Simulation summary

We ran HSE06@PBE on the (0001) surface of beta-Si3N4 (P63/m) (4.4 Å film) and found that its calculated smallest direct gap is 2.857 eV. In the lab, bulk Si3N4 (γ, spinel, Fd-3m) shows a band gap of 5.05 eV (direct).
We ran PW91 on the (001) surface of rock-salt LiCl (Fm-3m) (12.9 Å film) (remark: doubtful: it includes the strain energy of another functional's geometry) and found that its surface energy is 0.13 J/m².
We ran DFT (PBE) on the (100) face of NbAs (I4_1md) (t_film = 5.2 Å) and found that its work function is 4.52 eV.
We ran PET-MAD-S 1.6+D3(BJ) (machine-learned potential) on the (11-20) face of AlGa2InSb4 (P3m1) (t_film = 11.0 Å) and found that its surface energy is 0.61 J/m².
We ran DFT (PBE) on Pt on the Ni site in NiCoGeSi3 (R3m) (1 out of 4) and found that its density of states within about 0.4 eV of the Fermi level is 0.242 states/eV per atom.
We ran WC on neutral antisite In on the Al sublattice in AlGaIn2O6 (R3) (supercell of 40 atoms) and found that its calculated widest gap near the Fermi level is 2.049 eV and its calculated gap between filled and empty levels is 2.049 eV.
We ran DFT (PBEsol) on ScY (P-6m2) and found that its density of states within about 0.2 eV of the Fermi level is 1.960 states/eV per atom and its mean Fermi velocity is 2.359 10⁵ m/s.
When the (110) face of GaAs (t_film = 4.0 Å) is calculated with r2SCAN meta-GGA, the electron affinity is 3.59 eV. In the lab, the (110) surface of GaAs (F-43m) shows an electron affinity of 4.05 eV (single crystal, (110) face, cleaved surface).
When Cr3Te (Fm-3m) is calculated with MACE-MPA-0 (machine-learned potential), the volume is 13.5 Å³ per atom.
When the (100) surface of orthorhombic NiGe (Pnma) (10.6 Å film) is calculated with r2SCAN+rVV10, the density of states within about 0.2 eV of the Fermi level is 0.413 states/eV per atom.
When La on the Mg site (site 1 of 2) in Zn2MgO3 (Cm) (1 out of 6) is calculated with DFT (PBE), the calculated widest gap near the Fermi level is 1.550 eV and the calculated gap between filled and empty levels is 0.000 eV. Experimentally, Zn2MgO3 (alloy, P63mc) has a band gap of 3.99 eV (film, optical transmission).
When Al4Sb3As (P-43m) is calculated with SevenNet-0 (machine-learned potential), the volume is 28.4 Å³ per atom.